Calculated properties

Calculations on Ga3ScAl2N6 (P31m) with DFT (PBEsol) yield an electron effective mass of 0.24 m₀. Calculations on ordered K0.5Rb0.5H (P4/mmm) with r2SCAN meta-GGA yield a ΔE_f of -0.22 eV per atom. With DFT (PBE), we obtain for KNaSbNbO6 (F-43m) an ε_s of 37.5. With DFT (PBEsol), we obtain for matlockite (PbFCl) (P4/nmm) (remark: doubtful) a directionally averaged hole effective mass (harmonic mean) of 0.942 m₀. Calculations on Pb3SnO4 (Pm) (+2% biaxial strain in the (001) plane) with rev-vdW-DF2 yield a lattice parameter a of 5.685 Å, a lattice constant b of 4.769 Å, a unit-cell parameter c of 5.856 Å, a mass density of 8.450 g cm⁻³, an average nearest-neighbor distance of 2.214 Å and a minimum first-shell distance around O of 2.104 Å. With DFT (PBEsol), we obtain for ScTiAl2O6 (P-3m1) a net spin moment of 0.10 Bohr magnetons per atom. Calculations on HgZnSn2O6 (R3) (+1.2% biaxial strain in the (0001) plane) with DFT (PBE) yield an electron effective mass of 0.12 m₀. Calculations on tellurium-I (-4.5% uniaxial strain along [1-100]) with DFT-LDA yield a lowest ω_opt(Γ) (< 0 if imaginary) of 75.08 cm-1. Calculations on Nb4ZrSe9Te (P3m1) with PBE+D3(BJ) yield a mass density of 6.666 g cm⁻³, an average nearest-neighbor distance of 2.624 Å, a lattice parameter a of 3.497 Å, a unit-cell parameter c of 30.60 Å and an average distance from the Nb site to its 6 nearest neighbors of 2.627 Å. Calculations on Mo (molybdenum) (Im-3m) with DFT (PBE) yield an atomic volume of 15.8 Å³ per atom. When it is measured, the volume is 15.59 Å³/atom (diffraction). With DFT (PBE), we obtain for Pb2HfTiO6 (Pmm2) (+0.8% biaxial strain in the (001) plane) (remark: without LO-TO splitting) a maximum zone-center phonon frequency (no LO-TO splitting) of 688 cm-1. Calculations on a sheet of WSSe (+1.6% biaxial strain in its plane) with DFT (PBEsol) (remark: doubtful) yield an IP of 5.80 eV.